SevenNet-l3i5 (machine-learned potential) run on LaNaOSe in P4/nmm finished: cell volume per atom = 21.4 A^3/atom
GGA-PBEsol run on Hf2ZrTa3Fe6 in #65 finished: cell volume per atom = 14.4 A^3/atom
GGA-PBEsol run on CoIr3Ge4 in Pm finished: cell volume per atom = 14.8 A^3/atom
r²SCAN+D3(BJ)-ATM run on chalcopyrite zinc tin nitride, at a pressure of 7.5 GPa finished: cell volume per atom = 12.8 A^3/atom
PET-OMAD-S (machine-learned potential) run on PtZnIn in #216 finished: cell volume per atom = 19.4 A^3/atom
LDA+U run on MgNbVO2F8 in #8 finished: cell volume per atom = 13.4 A^3/atom
PET-OMAD-S (machine-learned potential) run on InAl3Sb4 in #121, biaxial ε∥ = -1%, (100) plane finished: cell volume per atom = 30.0 A^3/atom
vdW-DF-cx run on RbKO in #216 finished: cell volume per atom = 23.1 A^3/atom
LDA run on rhombohedral aluminum carbide, uniaxial strain ∥ [1-100]: -1.5% finished: cell volume per atom = 11.2 A^3/atom [observed: unstrained Al4C3 (R-3m): volume = 11.42 Å³/atom (diffraction)]
EAM (force field) run on FeNi3Al4 in #123, biaxial ε∥ = -1.2%, (100) plane finished: cell volume per atom = 13.4 A^3/atom
HSE run on CaSnWO6 in #149 finished: cell volume per atom = 13.5 A^3/atom
r²SCAN run on Mg2Zn2SnWO8 in C2/m finished: cell volume per atom = 11.5 A^3/atom
GGA-PBEsol run on CdNbIr2 in P4/mmm finished: cell volume per atom = 16.1 A^3/atom
PET-OMAD-S (machine-learned potential) run on Ag2Ga2S3Se in #5 finished: cell volume per atom = 21.7 A^3/atom
PBEsol+D3(BJ) run on SrCa3Sn2O8 in #6 finished: cell volume per atom = 13.1 A^3/atom
PET-OMat-S (machine-learned potential) run on AgNiCu2 in #25 finished: cell volume per atom = 13.0 A^3/atom